Simulation summary

r2SCAN, corrected for spin-orbit coupling run on B3 Ba6 Bi1 S12 (P21/c) finished: E_f = -1.6 eV/atom
r2SCAN+D4 run on Bi1 La1 Pd1 (F-43m) finished: volume = 27 Å^3/atom
revPBE run on PbFCl-type barium fluoride chloride finished: bulk modulus = 35 GPa [experimental value: bulk modulus = 45 GPa (powder, high-pressure X-ray diffraction)]
DFT (PBE) run on inverse spinel NiFe2O4 (Imma) finished: volume = 10 Å^3/atom